When Cs4Mg2Zn2As3P [Fmm2] is calculated with PET-MAD-S 1.6 (machine-learned potential), the lowest zone-center optical phonon frequency (negative if imaginary) is 57.70 cm⁻¹.

When rutile germanium dioxide ((110) plane strained biaxially by -2.25%, remaining dimensions unchanged) is calculated with r2SCAN meta-GGA, the lowest zone-center optical phonon frequency (negative if imaginary) is 136.9 cm⁻¹, the ⟨ε_∞⟩ is 3.838 and the long-wavelength index of refraction (isotropic average) is 1.959. As measured, unstrained GeO2 (P42/mnm) has an electronic permittivity of 4.4 (along c). As measured, unstrained GeO2 (tetragonal, rutile, P42/mnm) has a refractive index of 2.05.

When lanthanum hafnate [C2/m] is calculated with DFT (PBEsol), the lowest zone-center optical phonon frequency (negative if imaginary) is 74.23 cm⁻¹, the ⟨ε_∞⟩ is 3.765 and the long-wavelength index of refraction (isotropic average) is 1.940.

When kesterite Li2CuPS4 is calculated with DFT (PBEsol), the lowest zone-center optical phonon frequency (negative if imaginary) is 81.83 cm⁻¹, the ⟨ε_∞⟩ is 5.874, the long-wavelength index of refraction (isotropic average) is 2.424 and the birefringence (n_e − n_o) is 0.156.

When scheelite-type yttrium orthovanadate [I41/a] (+2% strain along the [001] axis, no transverse cell relaxation) is calculated with r2SCAN meta-GGA, the lowest zone-center optical phonon frequency (negative if imaginary) is 145.9 cm⁻¹, the ⟨ε_∞⟩ is 4.545, the long-wavelength index of refraction (isotropic average) is 2.132 and the birefringence (n_e − n_o) is -0.096. Experimentally, unstrained YVO4 (I41/amd) has a size of the birefringence of 0.2225 (single crystal, at 633 nm, 298 K). Experimentally, unstrained YVO4 (tetragonal, I41/amd) has a refractive index of 2.1 (single crystal, average index).

We ran DFT (PBEsol) on YPtAu2 [P4/mmm] and found that its lowest zone-center optical phonon frequency (negative if imaginary) is 78.62 cm⁻¹.

We ran AM05 on NaGeH [P21/m] (cell parameters taken from NaSnH) and found that its lowest zone-center optical phonon frequency (negative if imaginary) is 63.03 cm⁻¹.

We ran PET-OMAD-S+D3(BJ) (machine-learned potential) on Ba2HfSe4 [I4/mmm] (biaxial ε_∥ = +1%, (001) plane) and found that its lowest zone-center optical phonon frequency (negative if imaginary) is 27.88 cm⁻¹.